Formula  Symmetry  System  experiment  Functional  Remark  Result
Rb₄I₃F  Pm-3m  -  -  LDA  -  shear modulus (VRH average) 6.94 GPa; E_Hill 18.12 GPa; maximum phonon frequency at Γ (simulation cell) 112.7 cm⁻¹; Voigt-Reuss-Hill Poisson ratio ν_VRH 0.305; v_L (polycrystal) 2.581 km/s; v_t (polycrystal) 1.367 km/s
antifluorite Li2Te  Fm-3m  -  -  HSE06  -  computed E_g^dir 3.952 eV
rock-salt AgCl  -  -  volume = 21.33 Å³/atom (diffraction)  SCAN  -  atomic volume 20.9 Å^3/atom
KAs4O6Br  P6/mmm  -  volume = 17.91 Å³/atom (diffraction)  MS2  -  atomic volume 18.2 Å^3/atom
ZrTi₂N₃  P-3m1  -  -  PET-OMat-S (machine-learned potential)  -  enthalpy of formation -1.75 eV/atom
rock-salt ZrN  Fm-3m  at 10 GPa  ZrN (Fm-3m) at ambient pressure: volume = 11.99 Å³/atom (diffraction)  RPBE  -  atomic volume 11.9 Å^3/atom
rock-salt ScBi  Fm-3m  -  -  PBE  -  atomic volume 27.8 Å^3/atom
AgCuAl₂  P-6m2  -  -  LDA  -  DOS within ~0.2 eV of E_F 0.255 states/eV per atom; average Fermi velocity 8.211 10⁵ m/s
Cu  -  -  C44 = 75 GPa (from elastic measurements), plasma energy = 8.4 eV (300 K, infrared Drude fit), Poisson's ratio = 0.34 (isotropic), longitudinal speed of sound = 4.7 km/s (polycrystal, 293 K), transverse speed of sound = 2245 m/s (polycrystal, unstressed, polarised perpendicular to later stress axis, EMAR)  LDA  -  C44 110.5 GPa; isotropically averaged Drude plasma energy 9.502 eV; bulk resistivity × MFP, directional mean 6.341 10⁻¹⁶ Ω m²; Voigt-Reuss-Hill Poisson ratio ν_VRH 0.343; v_L (polycrystal) 5.497 km/s; v_t (polycrystal) 2.689 km/s
RuCu  P-6m2  -  -  r²SCAN  -  DOS within ~0.2 eV of E_F 1.180 states/eV per atom; average Fermi velocity 3.723 10⁵ m/s; isotropically averaged Drude plasma energy 7.355 eV; Drude plasma frequency for light polarized in the basal plane 8.046 eV; Drude plasma energy ħω_p along the c axis 5.728 eV; bulk resistivity × MFP, directional mean 4.738 10⁻¹⁶ Ω m²
D022 TiAl3  I4/mmm  -  TiAl3 (I4/mmm): resistivity = 20 μΩ cm (film, approximate value)  r²SCAN  -  electrical resistivity at 300 K 9.5 micro-ohm cm
loellingite FeAs₂  -  -  volume = 15.19 Å³/atom (diffraction)  rev-vdW-DF2  -  atomic volume 15.5 Å^3/atom
TiAgAl₂  I-4m2  -  -  PET-OMat-S (machine-learned potential)  -  shear modulus (VRH average) 37.67 GPa; E_Hill 100.5 GPa; C11 140.4 GPa; C12 88.98 GPa; C13 83.37 GPa; C33 118.7 GPa
BAsO₄  I-4  on the lattice of BPO4  -  PBEsol  doubtful  hole conductivity effective mass (directional harmonic mean) 2.281 m_0
NbCo₂Al  P4/mmm  -  -  PBEsol  -  enthalpy of formation -0.37 eV/atom
TiNbWAl₅  P4/mmm  -  -  revTPSS  -  DOS within ~0.2 eV of E_F 0.503 states/eV per atom
MoSi₃C₄  P3m1  -  -  PBEsol  -  ρ_calc 4.340 g/cm^3; mean nearest-neighbor separation 1.901 Å; a-axis lattice constant 3.088 Å; cell parameter along the c axis 10.58 Å; ⟨d⟩ from the Mo site to its 4 NNs 2.032 Å
ordered CuI₀.₂₅Cl₀.₇₅  P-43m  -  -  GFN1-xTB (tight binding)  -  B_0 57 GPa
cristobalite-type BPO4  I-4  +2% biaxial strain in the (100) plane  BPO4 (tetragonal, I-4): density = 2.804 g/cm³ (X-ray density, grown by chemical transport); unstrained BPO4 (high-cristobalite type, I-4): a = 4.332, c = 6.64 Å (X-ray diffraction)  r²SCAN  -  cell parameter along the c axis 6.795 Å; ρ_calc 2.675 g/cm^3; mean nearest-neighbor separation 1.478 Å; lattice strain Δd/d_0 of the (100) planes -0.072 %
3C-SiC  -  -2% uniaxial strain along [110]  -  GFN1-xTB (tight binding)  -  energy relative to the unstrained structure 5.071 meV per atom; uniaxial tensile stress (negative in compression) -7.246 GPa
L12 TiPd₃  -  +1.6% uniaxial strain along [001], other dimensions held  -  PBEsol  -  mean nearest-neighbor separation 2.735 Å; minimum distance from Ti to its nearest neighbors 2.735 Å; d_max from Ti to its first coordination shell 2.757 Å
MgZnO2  P-6m2  -1% uniaxial strain along [1-100]  Mg0.5Zn0.5O (alloy): band gap = 4.5 eV (film)  HSE06@PBE  -  computed electronic band gap 3.03 eV
c-BAs  -  at 6 GPa  BAs (F-43m) at ambient pressure: C44 = 173 GPa (single crystal, 295 K, picosecond interferometry); BAs (cubic, F-43m) at ambient pressure: Young's modulus = 388 GPa (single crystal), C12 = 79.5 GPa (single crystal, 298 K); BAs (zinc blende, F-43m) at ambient pressure: C11 = 285 GPa (single crystal, surface acoustic waves and picosecond ultrasonics); BAs (zincblende, F-43m) at ambient pressure: shear modulus = 128 GPa (single crystal, averaged)  PBEsol  -  shear modulus (VRH average) 135.3 GPa; E_Hill 318.8 GPa; C11 305.7 GPa; C12 94.75 GPa; C44 159.8 GPa
ordered Sc₀.₅Al₀.₅N  R3m  +1% uniaxial strain along [1-100]  -  PBEsol on HSE06 bands with spin–orbit coupling  -  directionally averaged electron mobility at 300 K 41.27 cm²/(V s); electron mobility μ_e in the loading direction at T = 300 K 28.36 cm²/(V s); average μ_e perpendicular to the stress direction at T = 300 K 47.72 cm²/(V s)